First-principles data

crystal	space group	case	method	remark	result	lab value
TiMnPt2	P4/mmm	-	LDA (VWN)	-	average DOS within approximately ±0.2 eV of the Fermi level 0.786 states/eV per atom; ⟨v_F⟩ 3.480 10⁵ m/s; spin polarisation of the electronic states near the Fermi level -32.12 %; highest spin magnetic moment among all atomic sites 2.757 μB	-
PuNi3	Pm-3m	-	SevenNet-l3i5 (machine-learned potential)	-	bulk elastic modulus 151 GPa	-
C40 titanium disilicide	-	-	DFT-HSE06	-	V/N 14 A^3/atom	TiSi2 (Fddd): volume = 14.14 Å³/atom (diffraction)
Zr4C2NO	P2/m	-	BEEF-vdW	-	average DOS within approximately ±0.4 eV of the Fermi level 0.285 states/eV per atom	-
FeAu2In	Pmmm	-	PBEsol+SOC	-	net spin moment 0.0 μ_B/atom	-
SnBr2I2	C2/c	P = 0.5 GPa	r²SCAN+D3(BJ)	-	longest Sn bond length in the first coordination shell 2.665 Å; volume change -5.766 %	-
NbWSe5	P2_1/m	-	rMGGAC	-	average DOS within approximately ±0.4 eV of the Fermi level 0.170 states/eV per atom	-
AlGaSSe2	P4_3	-	optB88-vdW	doubtful: it includes the strain energy of another functional's geometry	energy per atom referenced to the Pmm2 atomic arrangement 1.754 meV per atom	-
La2Pt	Pnma	-	mBEEF	-	V/N 28 A^3/atom	-
Ba2PtCu	R3m	-	DFT (LDA)	-	V/N 33 A^3/atom	-
dicobalt boride	P6_3/mmc	same cell size and shape as Pt2B	SCAN	-	calculated bandgap energy 0.0 eV	unstrained Co2B (I4/mcm): band gap = 0 eV (a metal, no gap)
Sc2BiS	R-3m	-	DFT-HSE06	-	bulk elastic modulus 82 GPa	-
high-pressure clinoenstatite (MgSiO3)	C2/c	+2% biaxial strain in the (100) plane	DFT-r2SCAN	-	longest Mg bond length in the first coordination shell 2.494 Å; (100) out-of-plane strain -0.514 %	-
C51H33Cl3O4S4	P1	P = 2 GPa	rVV10	doubtful: the cell isn't fully relaxed	average electron effective mass 4.59 m_0	-
In3PAsSb	Pm	under uniaxial strain of -3.6% in the [100] direction, other dimensions fixed	SCAN	-	median photon energy of the optical transitions 3.456 eV	-
antimony selenide iodide	Pnma	+1.5% (001) biaxial strain	PET-MAD-S 1.6+D3(BJ) (machine-learned potential)	-	V/N 32 A^3/atom	unstrained SbSeI (Pnma): volume = 31.15 Å³/atom (diffraction)